Computed values

| Formula | Space group | Functional | ion-clamped dielectric constant (r²SCAN) | expt. |
|---|---|---|---|---|
| Tl3TaO4 | Imm2 | DFT (r2SCAN) | 4.86 | - |
| actinium trichloride (AcCl$_{3}$) | P6$_{3}$/m | DFT (r2SCAN) | 3.27 | - |
| ScInB$_{2}$O$_{6}$ | R-3 | DFT (r2SCAN) | 3.54 | - |
| tetragonal SnZnNa$_{2}$S$_{4}$ | - | DFT (r2SCAN) | 4.33 | - |
| MgSb2O4 | P42/mbc | DFT (r2SCAN) | 4.21 | - |
| sodium titanium sulfide Na$_{4}$TiS$_{4}$ | I-42m | DFT (r2SCAN) | 3.15 | - |
| InS$_{2}$H | R3m | DFT (r2SCAN) | 4.95 | - |
| potassium monoxide (K$_{2}$O) | P-62m | DFT (r2SCAN) | 3.05 | - |
| Cd2O(OH)2 | P-3m1 | DFT (r2SCAN) | 3.94 | - |
| lithium silver chloride Li$_{4}$AgCl$_{5}$ | R-3m | DFT (r2SCAN) | 3.14 | - |
| WSi$_{2}$P$_{4}$ | P6$_{3}$/mmc | DFT (r2SCAN) | 13.63 | - |
| NaCs$_{2}$SbF$_{6}$ | Fm-3m | DFT (r2SCAN) | 2.47 | - |
| NiSiSe | Pca2$_{1}$ | DFT (r2SCAN) | 23.85 | - |
| CsKCl2F2 | I4mm | DFT (r2SCAN) | 2.50 | - |
| NaGeIO$_{6}$ | P312 | DFT (r2SCAN) | 3.11 | - |
| barium monoxide (BaO) | R3m | DFT (r2SCAN) | 3.88 | BaO (Fm-3m): electronic permittivity 4 (298 K) |
| tetragonal silicon(IV) sulfide | I-42d | DFT (r2SCAN) | 4.85 | - |
| sodium copper arsenide Na$_{2}$CuAs | Cmcm | DFT (r2SCAN) | 9.45 | - |
| Sc2WO6 | Pbcn | DFT (r2SCAN) | 5.05 | - |
| NaLaTa2O7 | I-4m2 | DFT (r2SCAN) | 3.76 | - |
| B3 beryllium selenide | - | DFT (r2SCAN) | 5.57 | electronic permittivity 6.1 |
| cesium aluminum sulfide CsAlS$_{2}$ | C2/c | DFT (r2SCAN) | 3.36 | - |
| Sr$_{2}$SiS$_{4}$ | P2$_{1}$ | DFT (r2SCAN) | 4.34 | - |
| KC2N3 | P2/c | DFT (r2SCAN) | 3.13 | - |